compound, symmetry, case, expt., functional, remark, result
copper germanide Cu₅Ge, #155, "+2.4% (0001) biaxial strain, out-of-plane dimension fixed", -, r²SCAN-L, -, density of states N(E) averaged over approximately EF ± 0.2 eV 0.307 states/eV per atom; strain energy per atom 12.31 meV per atom; half-trace of the in-plane stress tensor (compression negative) 6.479 GPa
Ru₂Pt intermetallic, #194, -, -, vdW-DF-cx, -, density of states N(E) averaged over approximately EF ± 0.2 eV 1.159 states/eV per atom
NbMo₅PtCu intermetallic, #25, -, -, HSE12s+SOC, -, density of states N(E) averaged over approximately EF ± 0.2 eV 0.818 states/eV per atom
NbPdAl intermetallic, #107, at the lattice parameters of NbPdGa, -, PBEsol, -, "density of states N(E) averaged over approximately EF ± 0.2 eV 0.344 states/eV per atom; mean carrier speed at the Fermi energy 5.110 10⁵ m/s; Drude ħω_p (rms average over x, y and z) 4.244 eV; ħω_p,ab 4.498 eV; intraband plasma frequency ωp (E ∥ c) 3.685 eV; ρ × λ (directional average) 16.04 10⁻¹⁶ Ω m²"
Y₄ZrCu intermetallic, #123, -, -, HSE06, -, density of states N(E) averaged over approximately EF ± 0.2 eV 0.846 states/eV per atom
Fe2P-type NiCoP, -, -, -, HSE06, -, density of states N(E) averaged over approximately EF ± 0.2 eV 0.247 states/eV per atom
D022-GaMn₃, -, +2% axial strain along [001] at fixed cross-section, "unstrained GaMn3 (I4/mmm): ordered moment = 2 μB (powder, for Mn, neutron diffraction)", PBEsol, -, density of states N(E) averaged over approximately EF ± 0.2 eV 0.835 states/eV per atom; mean carrier speed at the Fermi energy 2.843 10⁵ m/s; spin polarisation near the Fermi level -50.69 %; highest spin moment of any atom 2.639 μ_B; strain energy per atom 2.831 meV per atom; applied uniaxial stress (σ > 0 for tension) 3.957 GPa
RuAg4, R-3m, on the lattice of RuPt4, -, r²SCAN+rVV10, -, density of states N(E) averaged over approximately EF ± 0.2 eV 0.469 states/eV per atom; spin polarisation near the Fermi level -31.00 %
Zr4TiAg, P4/mmm, -, -, HSEsol, -, density of states N(E) averaged over approximately EF ± 0.2 eV 0.883 states/eV per atom
Cu₂Pt₂AsPS₄, #8, at 8 GPa, -, PBEsol, -, density of states N(E) averaged over approximately EF ± 0.2 eV 0.056 states/eV per atom
titanium arsenide Ti₂As, #129, at the lattice parameters of Sc₂As, -, HSE06, -, density of states N(E) averaged over approximately EF ± 0.2 eV 0.791 states/eV per atom
calcium gold zinc germanide CaAuZn₂Ge, #107, -, -, r2SCAN, -, "density of states N(E) averaged over approximately EF ± 0.2 eV 0.299 states/eV per atom; Drude ħω_p (rms average over x, y and z) 5.704 eV; ħω_p,ab 4.917 eV; intraband plasma frequency ωp (E ∥ c) 7.019 eV; ρ × λ (directional average) 14.57 10⁻¹⁶ Ω m²; basal-plane resistivity scaling figure of merit (ρ0λ) 17.57 10⁻¹⁶ Ω m²"
yttrium aluminum nitride Y₃AlN, #221, -, -, LDA, -, density of states N(E) averaged over approximately EF ± 0.2 eV 0.365 states/eV per atom; isotropic shear modulus μ (Hill approximation) 73.90 GPa; Hill-averaged Young's modulus 178.2 GPa; C11 213.0 GPa; C12 44.91 GPa; C44 67.82 GPa
MoPt4, I4/m, "+1% biaxial strain in the (001) plane, other dimensions held", -, BLYP, -, density of states N(E) averaged over approximately EF ± 0.2 eV 0.932 states/eV per atom
HfV₂Al₄ intermetallic, #139, -, -, rSCAN, -, density of states N(E) averaged over approximately EF ± 0.2 eV 0.453 states/eV per atom
YNi2P2, P-3m1, on the lattice of ScNi2P2, -, r2SCAN, -, "density of states N(E) averaged over approximately EF ± 0.2 eV 0.669 states/eV per atom; Drude ħω_p (rms average over x, y and z) 4.823 eV; ħω_p,ab 4.869 eV; intraband plasma frequency ωp (E ∥ c) 4.728 eV; ρ × λ (directional average) 11.27 10⁻¹⁶ Ω m²; basal-plane resistivity scaling figure of merit (ρ0λ) 11.07 10⁻¹⁶ Ω m²"
orthorhombic tungsten phosphide, -, -1% uniaxial strain parallel to [100], -, r2SCAN, -, density of states N(E) averaged over approximately EF ± 0.2 eV 0.367 states/eV per atom; strain energy per atom 1.172 meV per atom; applied uniaxial stress (σ > 0 for tension) -2.597 GPa
strontium palladium platinum oxide SrPdPt₂O₆, #65, under biaxial strain of +4.5% in the (100) plane, -, AM05, -, density of states N(E) averaged over approximately EF ± 0.2 eV 0.356 states/eV per atom
Heusler Fe₂MnSi, -, under biaxial strain of -0.8% in the (110) plane, -, PBEsol+SOC, -, density of states N(E) averaged over approximately EF ± 0.2 eV 0.993 states/eV per atom; highest spin moment of any atom 2.403 μ_B; maximum on-site orbital magnetic moment (absolute value) 0.014 μ_B
scandium bismuth selenide ScBiSe, #139, -, -, r2SCAN, "doubtful: the k-mesh, or the interpolation on it, may be too coarse", density of states N(E) averaged over approximately EF ± 0.2 eV 0.093 states/eV per atom
Hf₃Rh₂Pt intermetallic, #123, -, -, PBEsol, doubtful, density of states N(E) averaged over approximately EF ± 0.2 eV 0.913 states/eV per atom
MgLaCuZn intermetallic, #216, at the lattice parameters of MgScCuZn, -, WC, -, density of states N(E) averaged over approximately EF ± 0.2 eV 0.328 states/eV per atom; mean carrier speed at the Fermi energy 5.127 10⁵ m/s
Hf2TiN2, R-3m, +3.38% shear strain between [0001] and [1-100], -, r²SCAN+SOC, "doubtful: the average over energy may be far from the value at the Fermi level itself, and can even change the other way", density of states N(E) averaged over approximately EF ± 0.2 eV 0.405 states/eV per atom
magnesium iridium phosphide Mg₂Ir₂P, #127, -, -, r²SCAN+SOC, -, density of states N(E) averaged over approximately EF ± 0.2 eV 0.519 states/eV per atom
TaO, P4/nmm, -, -, r2SCAN, -, density of states N(E) averaged over approximately EF ± 0.2 eV 0.624 states/eV per atom; mean carrier speed at the Fermi energy 3.855 10⁵ m/s
BaRh₂Cu₃ intermetallic, #191, at the lattice parameters of BaRh₂Zn₃, -, r²SCAN+SOC, -, density of states N(E) averaged over approximately EF ± 0.2 eV 0.943 states/eV per atom
CaPtAl₂ intermetallic, #160, -, -, MS2, -, density of states N(E) averaged over approximately EF ± 0.2 eV 0.408 states/eV per atom; mean carrier speed at the Fermi energy 7.136 10⁵ m/s
MgHfPd₂ intermetallic, #123, -, -, rVV10, -, density of states N(E) averaged over approximately EF ± 0.2 eV 0.615 states/eV per atom; mean carrier speed at the Fermi energy 5.465 10⁵ m/s
palladium silicide Pd₂Si₃, #194, -, -, r²SCAN+rVV10, -, density of states N(E) averaged over approximately EF ± 0.2 eV 0.256 states/eV per atom
TaMo₇ intermetallic, #139, -, -, HSE06, "doubtful: the k-mesh, or the interpolation on it, may be too coarse", density of states N(E) averaged over approximately EF ± 0.2 eV 0.463 states/eV per atom
CoBa₂SbO₆, #225, -, -, PBEsol, not the ground state, density of states N(E) averaged over approximately EF ± 0.2 eV 0.613 states/eV per atom; spin polarisation near the Fermi level -81.90 %; isotropic shear modulus μ (Hill approximation) 50.25 GPa; Hill-averaged Young's modulus 134.8 GPa; C11 166.0 GPa; C12 129.2 GPa
lanthanum copper oxide LaCuO₃, #167, +2.4% axial strain along [112̄0] at fixed cross-section, -, OFR2, -, density of states N(E) averaged over approximately EF ± 0.2 eV 0.279 states/eV per atom